Crystal & Symmetry & measured & Functional & Remark & Result \\
\hline
Zr₂Ag & I4/mmm & volume = 21.08 Å³/atom (diffraction) & BEEF-vdW & - & volume 22 Å³/atom \\
DyVO4 & I41/amd & band gap = 3.72 eV (powder, diffuse reflectance) & vdW-DF-cx & 4f levels left out & calculated smallest direct band-gap energy E_g,dir 2.92 eV \\
TaFe2 & P63/mmc & - & HSEsol & - & volume 14 Å³/atom \\
YbCd6 & I23 & volume = 22.76 Å³/atom (diffraction) & r²SCAN+D4 & - & volume 22 Å³/atom \\
defect chalcopyrite CdIn2Te4 & I-4 & smallest direct gap = 1.25 eV (293 K, unpolarized, optical absorption) & LAK & - & calculated smallest direct band-gap energy E_g,dir 1.34 eV \\
epsilon-CoSi & - & C11 = 345.3 GPa (single crystal, 300 K), C12 = 131.3 GPa (single crystal, 300 K) & r2SCAN & - & orientation-averaged shear modulus G 133 GPa; polycrystalline elastic modulus E 337 GPa; aggregate Poisson's ratio 0.272; C11 418 GPa; C12 161 GPa; C13 161 GPa \\
brucite Mg(OH)₂ & - & bulk modulus = 42 GPa (brucite) & PBE & - & K_0 39 GPa \\
YCl₃ & C2/m & - & r²SCAN0 & - & calculated smallest direct band-gap energy E_g,dir 7.41 eV \\
Na₂MnGe₂Se₆ & I4/mcm & - & revPBE & - & calculated smallest direct band-gap energy E_g,dir 1.21 eV \\
TlSe-type TlInTe₂ & - & a = 8.494 Å & BLYP & - & a 9.157 Å; unit-cell edge length c 7.560 Å \\
CuSO₄ & Pnma & ordered moment = 0.8 μB (CuSO4 type, for Cu, neutron diffraction) & B3LYP & - & Cu spin moment 0.77 μ_B \\
CaBi2 & Cmcm & Debye temperature = 157 K (orthorhombic ZrSi2 type, single crystal, calorimetric, low-temperature specific heat in 500 Oe) & optB86b-vdW & - & longitudinal acoustic velocity (v_L) 2.88 km s⁻¹; transverse speed of sound 1.56 km s⁻¹; Debye temperature (Θ_D) 164 K \\